When the (31-2) surface of Lu4ZrN4 in C2/m is calculated with r2SCAN, the surface formation energy is 1.34 J m⁻². We ran r²SCAN+rVV10 on the (110) facet of Zn$_2$PI in Pna2$_1$ and found that its surface formation energy is 0.53 J m⁻². We ran r2SCAN on AgCu$_2$VTe$_4$ in P$\bar{4}$2m and found that its compression modulus is 28 GPa. When the (100) facet of gamma-Nb$_4$N$_3$ in I4/mmm is calculated with r2SCAN, the surface formation energy is 1.76 J m⁻². We ran r2SCAN on W2AlGeSi2 in Aem2 and found that its crystal density is 10.19 g/cc, its E$_{compound}$ − E$_{competing}$ phases is 49 meV/atom, its energy of cohesion is 5.61 eV/atom and its density of states at the Fermi energy is 0.31 per eV per atom. We ran r2SCAN on Ni3Al2Ge in P4/mmm and found that its average volume per atom is 11.9 Å³ per atom. We ran GW (G0W0 from r²SCAN) on B1 magnesium monoxide and found that its calculated bandgap energy is 8.20 eV. Experiment gives MgO (Fm-3m) a band gap of 7.8 eV. When Cu$_3$Cd$_2$Ga in P6$_3$/mmc is calculated with r2SCAN, the adsorption energy E$_{ads}$ of H at the r2SCAN level is -0.27 eV.